At the GFN1-xTB (tight binding) level, ordered Sn0.125Ge0.75Si0.125 (P3m1, No. 156) (+3% uniaxial deformation along [0001]) shows a V/N of 25.3 Å³/atom.
According to PBEsol, Ti2Ni (Fd-3m, No. 227) (remark: doubtful: the cell may not be fully relaxed) has a V/N of 14.4 Å³/atom. As measured, it has a volume of 15.11 Å³/atom (diffraction).
According to PBE, SnPbSi (P3m1) has a V/N of 32.6 Å³/atom.
According to GFN1-xTB (tight binding), SnSi6C7 (R3m, No. 160) (-2% (0001) biaxial strain) has an effective mass of electrons of 0.88 m₀.